With HSE06, we obtain for an isolated sheet of NbVS4 (biaxial in-plane strain ε = +4%) a magnetic moment of 0.3 μB per atom.
With LDA (VWN), we obtain for VSnS3Se (P3m1, No. 156) (external pressure of 6 GPa) a magnetic moment of 0.0 μB per atom.
With LDA, we obtain for InCoAu2 (P3m1, No. 156) (at the lattice parameters of Au2AgIn) a magnetic moment of 0.4 μB per atom.
Calculations on Na2Mn2AsSb (P4mm) (-0.75% biaxial strain in the (001) plane) with PBEsol yield a magnetic moment of 0.0 μB per atom.
Calculations on Ni6FePt (Fm-3m, No. 225) ((001) in-plane biaxial strain of +0.75%) with PBEsol yield a magnetic moment of 0.9 μB per atom.
When unstrained FePt (P4/mmm) is measured, the net moment is 1.7 μB/atom. Calculations on L10 FePt (P4/mmm) (+1% biaxial strain in the (001) plane) with r²SCAN yield a magnetic moment of 1.8 μB per atom.
Calculations on Bi2FeAlO6 (R3) (+2% biaxial strain in the (0001) plane) with LAK (remark: not the ground state) yield a magnetic moment of 0.5 μB per atom.
Calculations on Co2LiO3 (C2/c, No. 15) with PBE yield a magnetic moment of 0.5 μB per atom.
Calculations on RuV2TiO6 (R3, No. 146) (ε_biax = +1% in the (0001) plane, all other strains zero) with PBEsol yield a magnetic moment of 0.4 μB per atom.
Calculations on an isolated sheet of FeCdPBr with PBEsol (remark: not the ground state) yield a magnetic moment of 0.8 μB per atom.
When SnCoRhMn (F-43m) at ambient pressure is measured, the saturation moment per atom is 1.208 μB (5 K, SQUID magnetometry). With PBE, we obtain for SnCoRhMn (F-43m, No. 216) (external pressure of 15 GPa) a magnetic moment of 1.2 μB per atom.
Calculations on FeCuC2O6 (R-3, No. 148) ((0001) in-plane biaxial strain of -0.75%) with B3LYP yield a magnetic moment of 0.5 μB per atom.
With PBE, we obtain for Nb4VN5 (I4/mmm) a magnetic moment of 0.1 μB per atom.
Calculations on VSeS (P-6m2, No. 187) with HSE03 yield a magnetic moment of 0.3 μB per atom.
With PBEsol, we obtain for a sheet of V2S3Se (+2% biaxial strain in its plane) a magnetic moment of 0.3 μB per atom.
With r²SCAN, we obtain for LiFeAs2O7 (C2) a magnetic moment of 0.0 μB per atom.
With PBE+U, we obtain for Fe2Na2RbF7 (I4/mmm, No. 139) a magnetic moment of 0.0 μB per atom.
As measured, Ba2FeMoO6 (Fm-3m) has a saturation moment per atom of 0.372 μB (polycrystal, 10 K, SQUID magnetometry). With LAK, we obtain for double perovskite Ba2FeMoO6 (Fm-3m) a magnetic moment of 0.4 μB per atom.
With r²SCAN, we obtain for CrCoCuF6 (P42nm, No. 102) a magnetic moment of 0.0 μB per atom.
With PBE, we obtain for Ta4Mn4Si7 (I4/mmm, No. 139) a magnetic moment of 0.3 μB per atom.
Calculations on LiNbO3-type FeTiO3 (external pressure of 5 GPa) with PBEsol yield a magnetic moment of 0.8 μB per atom.
Calculations on VNiKF6 (Imma, No. 74) with r²SCAN yield a magnetic moment of 0.0 μB per atom.
With r²SCAN, we obtain for Rb2MgFeF6 (R-3m) a magnetic moment of 0.4 μB per atom.
Calculations on Fe2CoNiB2 (Fmm2) with SCAN yield a magnetic moment of 1.0 μB per atom.